DFT results

We ran r2SCAN, from the optical spectrum on MnP-type PdSn and found that its plasma energy of the free electrons is 5.25 eV.
We ran PBEsol, from the optical spectrum on Ca$_3$CuCd$_5$ (P-3m1) (wavelength: 300, thickness: 10) and found that its plasma energy of the free electrons is 5.45 eV.
We ran PBEsol, from the optical spectrum on dicalcium nitride (R-3m) (wavelength: 1550, thickness: 10) and found that its plasma energy of the free electrons is 2.69 eV. In the lab, it shows a plasma energy of 2.78 eV (Drude-Lorentz fit to reflectivity).
We ran r2SCAN, from the optical spectrum on CuZnS$_4$ (P2$_1$/c) and found that its plasma energy of the free electrons is 3.11 eV.
We ran r2SCAN, from the optical spectrum on MgPdZnGe (F-43m) and found that its plasma energy of the free electrons is 4.82 eV.
We ran PBEsol, from the optical spectrum on RbZr3C2O2 (R-3m) (wavelength: 633, thickness: 10) and found that its plasma energy of the free electrons is 3.70 eV.
We ran r2SCAN+rVV10, from the optical spectrum on NdRu2Ir2B4 (P-4) (wavelength: 633, thickness: 10) and found that its plasma energy of the free electrons is 2.59 eV.
When Zr$_2$BC$_2$ (I4/mmm) is calculated with r2SCAN, from the optical spectrum, the plasma energy of the free electrons is 5.52 eV.
When SrZnAl (Pnma) is calculated with r2SCAN, from the optical spectrum, the plasma energy of the free electrons is 3.57 eV.
When BaPdGe3 (I4mm) is calculated with r2SCAN, from the optical spectrum, the plasma energy of the free electrons is 5.00 eV.
We ran r2SCAN+rVV10, from the optical spectrum on Li$_7$TlSe$_2$ (I4/mmm) and found that its plasma energy of the free electrons is 3.41 eV.
We ran r2SCAN+rVV10, from the optical spectrum on half-Heusler MgNiBi and found that its plasma energy of the free electrons is 5.74 eV.
When Mg2InB2 (P63/mmc) is calculated with r2SCAN, from the optical spectrum, the plasma energy of the free electrons is 5.96 eV.
We ran r2SCAN+rVV10, from the optical spectrum on Lu$_2$Te (R-3m) and found that its plasma energy of the free electrons is 3.32 eV.
We ran r2SCAN, from the optical spectrum on Pt3Al5Si (Imm2) and found that its plasma energy of the free electrons is 6.84 eV.
We ran r2SCAN+rVV10, from the optical spectrum on Li3Lu2Te4 (R-3m) and found that its plasma energy of the free electrons is 2.87 eV.
We ran r2SCAN, from the optical spectrum on gamma-TiAl (P4/mmm) and found that its plasma energy of the free electrons is 4.22 eV.
We ran r2SCAN, from the optical spectrum on BaNiIn$_2$ (Cmcm) and found that its plasma energy of the free electrons is 3.15 eV.
We ran PBEsol, from the optical spectrum on BaCaCd (I4mm) (wavelength: 532, thickness: 10) and found that its plasma energy of the free electrons is 3.45 eV.
We ran r2SCAN, from the optical spectrum on LiPd6ZnIn4 (P-3m1) and found that its plasma energy of the free electrons is 7.23 eV.
We ran r2SCAN, from the optical spectrum on Sr$_2$Ru$_2$Ge (Immm) and found that its plasma energy of the free electrons is 3.96 eV.
When Mg$_3$Pt$_3$Ge$_2$Bi (I-4m2) is calculated with r2SCAN, from the optical spectrum, the plasma energy of the free electrons is 5.42 eV.
When CaMgB$_4$ (P6/mmm) is calculated with r2SCAN, from the optical spectrum, the plasma energy of the free electrons is 5.33 eV.
When Mo$_2$Ga$_2$C (P6$_3$/mmc) is calculated with r2SCAN, from the optical spectrum, the plasma energy of the free electrons is 3.55 eV.